First-principles data

HSE06 run on monoclinic TiRh₂ in #12 finished: calculated band gap = 0.00 eV
HSE06+D3(BJ) run on monoclinic MoTaO₄ in #10 finished: calculated band gap = 1.47 eV
HISS run on Ti2AgAu in Pmm2, 1 + 1 superlattice finished: calculated band gap = 0.00 eV
HSE06 run on hexagonal Zr₂PdAuGa₂ in #187, 1/1 SL finished: calculated band gap = 0.00 eV
MS-PBEl run on La2CoPdGe4Si2 in P4mm, 2 + 2 superlattice finished: calculated band gap = 0.00 eV
r²SCAN0 run on orthorhombic In₃Ga₃P₄As₂ in #21, 1/1 SL finished: calculated band gap = 2.11 eV
r²SCAN-L run on orthorhombic Sr₂CdSi in #38 finished: calculated band gap = 0.00 eV
LDA run on tetragonal Zr₄Ag in #139 finished: calculated band gap = 0.00 eV
LDA (VWN) run on tetragonal Mn₂FeIr₂CoAl₂ in #115 finished: calculated band gap = 0.00 eV
v2-sregTM run on Ti2Pd2SiGe in Pmn21 finished: calculated band gap = 0.00 eV
PBEsol run on tetragonal HfZrGe₂Se₈ in #82 finished: calculated band gap = 0.00 eV
LDA run on Ta2NiRh in Pmm2, 3 + 3 superlattice finished: calculated band gap = 0.00 eV
rSCAN run on RbAlAs in C2/m finished: calculated band gap = 0.69 eV
HSE06+D3(BJ) run on TaSe₂ (tantalum diselenide), ultrathin sheet, bilayer, parallel stacking, Se over Se finished: calculated band gap = 0.00 eV
r2SCAN run on orthorhombic PtAuAl in #67, 2/2 SL finished: calculated band gap = 0.00 eV
rMGGAC run on tetragonal Au₂NiGa in #139 finished: calculated band gap = 0.00 eV
HISS run on tetragonal MgY₃Al₂ in #123 finished: calculated band gap = 0.00 eV
GW (G₀W₀@PBEsol) run on hexagonal AlAg in #187, 1/1 SL finished: calculated band gap = 0.00 eV
HSE12s run on rhombohedral TaWRu₄In₂ in #166, 1/1 SL finished: calculated band gap = 0.00 eV
HSE06 run on tetragonal MgSe (magnesium selenide) in #136 finished: calculated band gap = 3.62 eV; vs lab value: MgSe (zincblende, F-43m): band gap = 4.0 eV
PBEsol+DMFT run on RuWCo2 in Pmm2, 1 + 1 superlattice finished: calculated band gap = 0.00 eV
N12 run on monoclinic LiAuP₂ in #9 finished: calculated band gap = 0.30 eV
RS-DDH run on cubic CdSiO₃ (cadmium metasilicate) in #221 finished: calculated band gap = 3.20 eV; vs lab value: CdSiO3 (P21/c): band gap = 5.1 eV (powder, 10 K, synchrotron UV-VUV luminescence excitation edge)
SCAN run on W3Pb in Pm-3n finished: calculated band gap = 0.00 eV